DFT results

* La6 O6 S2 Se1 [P-31m]: DFT (PBEsol) G_Hill 52.57 GPa, Hill Young's modulus E_H 135.2 GPa, second-order elastic constant C11 169.2 GPa, second-order elastic constant C12 78.47 GPa, second-order elastic constant C13 71.53 GPa
* diamond cubic Si [Fd-3m]: DFT (PBEsol) G_Hill 61.62 GPa, Hill Young's modulus E_H 151.6 GPa, second-order elastic constant C11 156.4 GPa, second-order elastic constant C12 62.38 GPa, second-order elastic constant C44 73.84 GPa; vs experimental value: shear modulus 65 GPa (single crystal, approximate), Young's modulus 163 GPa, C11 165.6 GPa (cubic, single crystal), C12 63.9 GPa (diamond cubic, single crystal, 300 K, picosecond acoustics phonon imaging), C44 79.62 GPa (single crystal, 300 K)